Simulation summary

Within r2SCAN, CuPt3O4 [Pmmm] (remark: the magnetic order is undecided) is found to have a maximum local magnetic moment of 0.36 Bohr magnetons, a J_s of 0.00 T, an absolute DOS spin polarization at E_F of 0.00 % and an energy advantage of parallel spin alignment over the best alternative arrangement of -2 meV per magnetic atom.
When SrRuO3 (Pnma) is measured, the ordered moment is 1.4 μB (for Ru, neutron powder diffraction). When SrRuO3 (orthorhombic perovskite, Pnma) is measured, the saturation magnetisation is 0.201 T (low-temperature value). SrRuO3 [P321] was studied in r2SCAN, where its maximum local magnetic moment equals 0.69 Bohr magnetons, its J_s equals 0.00 T and its energy advantage of parallel spin alignment over the best alternative arrangement equals -22 meV per magnetic atom.
In experiments on Mn3V2O8 (Cmce), the ordered moment is 4 μB (for Mn, 3.04 K, neutron powder diffraction). Mn3V2O8 [Cmce] was studied in r2SCAN+U (remark: the magnetic order is undecided), where its maximum local magnetic moment equals 4.16 Bohr magnetons, its J_s equals 0.38 T and its energy advantage of parallel spin alignment over the best alternative arrangement equals -18 meV per magnetic atom.
Within r2SCAN, ZrCo4Sn [F-43m] is found to have a maximum local magnetic moment of 1.74 Bohr magnetons, a J_s of 0.84 T, an absolute DOS spin polarization at E_F of 97 % and an energy advantage of parallel spin alignment over the best alternative arrangement of 52 meV per magnetic atom.
Al3As4Mn [P-43m, no. 215] was studied in r2SCAN, where its maximum local magnetic moment equals 3.91 Bohr magnetons, its J_s equals 0.25 T, its absolute DOS spin polarization at E_F equals 100 % and its energy advantage of parallel spin alignment over the best alternative arrangement equals 9 meV per magnetic atom.
Ba6Cm2Mo3O18 [P-1, no. 2] was studied in r2SCAN+U (remark: the magnetic order is undecided), where its maximum local magnetic moment equals 6.25 Bohr magnetons, its J_s equals 0.36 T and its energy advantage of parallel spin alignment over the best alternative arrangement equals 0.0 meV per magnetic atom.
Cr2P4O13 [P21/c] was studied in r2SCAN+U (remark: the magnetic order is undecided), where its maximum local magnetic moment equals 2.41 Bohr magnetons, its J_s equals 0.15 T and its energy advantage of parallel spin alignment over the best alternative arrangement equals 0.0 meV per magnetic atom.
OTi [Pmmn, no. 59] was studied in r2SCAN (remark: the magnetic order is undecided), where its maximum local magnetic moment equals 0.22 Bohr magnetons, its J_s equals 0.00 T, its absolute DOS spin polarization at E_F equals 0.00 % and its energy advantage of parallel spin alignment over the best alternative arrangement equals -3.4 meV per magnetic atom.